Calculated properties

Task: estimate the r2SCAN meta-GGA result for layered perovskite F4NiRb2 (moments aligned in the same direction).
Answer: maximum spin magnetic moment on a single atom 1.780 μB

Q: What does MGGAC give for CoF4Li (Cmmm, no. 65) (remark: not the ground state)?
A: The maximum spin magnetic moment on a single atom is 3.309 μB.
In experiments on CoF4Li (P21/c), the ordered moment is 3.62 μB (for Co, 2 K, neutron powder diffraction).

Q: What does r2SCAN+rVV10 give for VGaF3 (Pm-3m)?
A: The maximum spin magnetic moment on a single atom is 2.362 μB.

Q: What does r2SCAN meta-GGA give for Cu2MnSn (Fm-3m) (spins parallel)?
A: The maximum spin magnetic moment on a single atom is 3.971 μB.
When Cu2MnSn (Heusler, Fm-3m) is measured, the ordered moment is 4.1 μB (for Mn).

Task: estimate the HSE12 result for AsBMnO (Pmc2_1, no. 26) (at 12 gigapascals).
Answer: maximum spin magnetic moment on a single atom 4.093 μB

Task: estimate the DFT (PBEsol) result for AgI6MnSnTl (R3, no. 146).
Answer: maximum spin magnetic moment on a single atom 4.173 μB

Task: estimate the DFT-LDA result for rhodochrosite (MnCO3) (R-3c) (+2% uniaxial strain along [0001]).
Answer: maximum spin magnetic moment on a single atom 4.510 μB
Experimentally, unstrained MnCO3 (calcite, R-3c) has an ordered moment of 5 μB (for Mn).

Task: estimate the LDA (VWN) result for MnSe (P-3m1, no. 164) (ε_biax = +2% in the (0001) plane).
Answer: maximum spin magnetic moment on a single atom 3.960 μB

Task: estimate the revTPSS result for CsNaMnCl4Br2 (I-4m2).
Answer: maximum spin magnetic moment on a single atom 2.935 μB

Q: What does WC give for Mg2O8V3 (C2/m, no. 12) (ε_biax = +3% in the (001) plane)?
A: The maximum spin magnetic moment on a single atom is 0.780 μB.

Q: What does HSE06 hybrid DFT give for MgCoC4N4Se4 (I-4)?
A: The maximum spin magnetic moment on a single atom is 2.515 μB.

Q: What does PBE0 give for CuTa2O6 (P42/mnm)?
A: The maximum spin magnetic moment on a single atom is 0.783 μB.

Q: What does DFT (PBEsol) give for Li2CrBr4 (C2/m)?
A: The maximum spin magnetic moment on a single atom is 3.616 μB.

Task: estimate the HSEsol result for CoO6WY2 (R-3, no. 148) (lattice parameters set to Y2CoCrO6 values).
Answer: maximum spin magnetic moment on a single atom 1.969 μB

Q: What does PBE+U give for Co3Eu2Ge5 (Ibam, no. 72)?
A: The maximum spin magnetic moment on a single atom is 6.670 μB.

Q: What does DFT-LDA give for Cl2CrF4La (I4/mmm, no. 139) ((001)-plane biaxial strain: +2%, cell clamped out of plane)?
A: The maximum spin magnetic moment on a single atom is 2.969 μB.